Within MACE-MPA-0 (machine-learned potential), tantalum oxide (Ta2O5) [No. 139] (remark: doubtful) is found to have a ΔE (vs. Pmm2 phase) of 82.05 meV atom⁻¹.
SnGeSi2O8 [No. 5] (+1.2% (001) biaxial strain) was studied in PBEsol, where its V/N equals 15.7 Å³ per atom.
Within MEAM (force field), the Mn-Fe-Co compound MnFeCo2 [No. 44] (-1.2% (001) biaxial strain) is found to have an energy difference ΔE with respect to the unstrained lattice of 3.764 meV atom⁻¹ and an average in-plane stress (tensile positive) of -4.499 GPa.
cobalt nickel silicide (CoNiSi4) [No. 166] was studied in PBEsol, where its lattice constant a equals 3.770 Å, its c-axis length equals 37.05 Å, its mass per unit volume equals 5.025 g/cm3, its mean nearest-neighbour (NN) spacing equals 2.280 Å, its shortest Ni–X distance (X in the first shell) equals 2.299 Å and its longest Ni–X distance (X = first-shell neighbor) equals 2.391 Å.
Within PBEsol, Hf3TiN4 [P21/m] is found to have a V/N of 10.9 Å³ per atom.
Within PBEsol, Mg3CdZn2O6 [P3m1] (at 2.5 GPa) is found to have a CBM effective mass of 0.30 m0.
ruthenium germanide (Ru3Ge) [No. 221] was studied in PET-OMat-S (machine-learned potential), where its incompressibility equals 232 GPa.
Within rev-vdW-DF2, ordered MoS0.25Se1.75 [No. 156] (-2% (0001) biaxial strain) is found to have a CBM effective mass of 0.55 m0.
TlHgCl3 [Pm-3m] was studied in TPSS (remark: doubtful: it includes the strain energy of another functional's geometry), where its formation energy from the elements equals -0.70 eV atom⁻¹.
SnMoO4 [Cmmm] was studied in PBE, where its density of states within about 0.2 eV of the Fermi energy equals 0.317 states/eV per atom, its spin polarization around the Fermi energy equals 88.04 % and its highest spin moment of any atom equals 1.679 μ_B.
indium gallium aluminum oxide (In2GaAlO6) [No. 8] was studied in PBE (remark: doubtful: it includes the strain energy of another functional's geometry), where its formation energy from the elements equals -1.88 eV atom⁻¹.
Within PBEsol, ordered Ge0.75Sn0.25 [No. 12] is found to have a lattice constant a of 15.46 Å, a unit-cell edge length b of 4.158 Å, a c-axis length of 7.206 Å, a mass per unit volume of 5.439 g/cm3, a mean nearest-neighbour (NN) spacing of 2.509 Å and an angle between the a and c axes of the conventional cell of 117.4 °.
potassium sodium silicide (KNaSi7) [No. 156] was studied in PET-OMat-S (machine-learned potential), where its V/N equals 20.0 Å³ per atom.
ruthenium titanium vanadium oxide (RuTiV2O8) [No. 44] was studied in LDA, where its density of states within about 0.4 eV of the Fermi energy equals 0.334 states/eV per atom.
In experiments on NbS2 (P63/mmc) at ambient pressure, the band gap is 0 eV (a metal, no gap). niobium sulfide (NbS2) [No. 194] (at 8 gigapascals) was studied in LDA, where its theoretical band gap equals 0.00 eV.
Within HSE06, Ru4GeSi3 [R3] (-1.5% biaxial strain in the (0001) plane) (remark: doubtful) is found to have a theoretical band gap of 0.55 eV.
lead zirconium titanium oxide (Pb3ZrTi2O9) [No. 99] (-0.75% (001) biaxial strain) was studied in PBE, where its V/N equals 14.4 Å³ per atom.
MgGeNBi [No. 156] was studied in r2SCAN, where its formation energy from the elements equals -0.08 eV atom⁻¹.
NiHgF3 [Pm-3m] (spins ferromagnetic) was studied in HSE06, where its theoretical band gap equals 0.00 eV.
Within PBEsol, Hf5C4N [R-3m] is found to have a formation energy from the elements of -1.26 eV atom⁻¹.
Within PBE, Cu2SiO4 [No. 141] (+0.8% (001) biaxial strain) is found to have a lattice constant a of 5.435 Å, a c-axis length of 10.82 Å, a mass per unit volume of 4.553 g/cm3, a mean nearest-neighbour (NN) spacing of 1.742 Å, a shortest O–X distance (X in the first shell) of 1.658 Å and a longest O–X distance (X = first-shell neighbor) of 1.658 Å.
Within PBE, Ag3PO4 [No. 15] (-1% (010) biaxial strain) is found to have a CBM effective mass of 0.58 m0.
Within PBEsol, the Lu-Y-Os-Cu compound LuYOsCu [No. 216] (in the LuYOsAg lattice) is found to have a mean nearest-neighbour (NN) spacing of 2.956 Å and a ⟨d_NN⟩ (Cu site, 8-fold coordination) of 2.956 Å.
When unstrained ZrC (Fm-3m) is measured, the volume is 12.98 Å³/atom (298 K, diffraction). Within PBE, rock-salt ZrC (uniaxial [001] strain of +3%) is found to have a V/N of 13.3 Å³ per atom.
Within r2SCAN, a 2D form of Sc2Se2Te (remark: doubtful) is found to have a valence band maximum below the vacuum level of 5.80 eV.
magnesium cadmium zinc selenide (Mg2CdZnSe4) [No. 6] was studied in PET-OMat-S (machine-learned potential), where its min. optical phonon freq. at Γ (imag. as negative) equals 43.51 1/cm.
Within PBE+D3(BJ), InS [C2/m] (+1% biaxial strain in the (001) plane, other dimensions held) is found to have a mean nearest-neighbour (NN) spacing of 2.563 Å, a shortest In–X distance (X in the first shell) of 2.563 Å and a longest In–X distance (X = first-shell neighbor) of 2.805 Å.
Within r²SCAN+D3(BJ), CdZn2S2Te [No. 44] is found to have an orientationally averaged effective hole mass (harmonic average) of 0.552 m0.
Within PBE, strontium tin oxide (SrSnO3) [No. 148] (remark: doubtful) is found to have an orientationally averaged effective hole mass (harmonic average) of 2.579 m0.
Measurements on RhGe (Pnma) find a volume of 15.01 Å³/atom (diffraction). Within PET-OMAD-S (machine-learned potential), rhodium germanide (RhGe) [No. 62] is found to have a V/N of 14.8 Å³ per atom.
A sheet of PbO was studied in PBE0@PBE, where its CBM depth below vacuum equals 1.60 eV.
Within LAK, Li5TaS5 [C2/m] (remark: doubtful) is found to have a CBM effective mass of 0.52 m0.